Simulation summary

compound; space group; system; method; remark; calculated least direct gap [eV]; measured
pseudobrookite-type Ti2MgO5; -; at the r2SCAN geometry; LC-ωPBE; -; 9.93; band gap = 3.6 eV (298 K)
AuCl3; P21/c; -; r2SCAN0; -; 3.64; -
orthorhombic FeTe2; -; at the r2SCAN geometry; r2SCANh; -; 1.45; -
FeErO3; Pnma; -; HSEsol; 4f levels left out; 3.54; FeErO3 (Pnma): band gap = 2.1 eV (nanostructure)
wurtzite-stannite CdCu2GeS4; -; -; HSE06+D3; -; 1.87; band gap = 2.05 eV (orthorhombic)
cotunnite-type SrH2; Pnma; -; HSE06+D3; -; 4.94; -
Os2Si3; Pbcn; -; PBEsol; -; 0.83; band gap = 2.3 eV (direct, approximate)
LiF; Fm-3m; -; r2SCANh; -; 11.51; band gap = 13.6 eV (direct)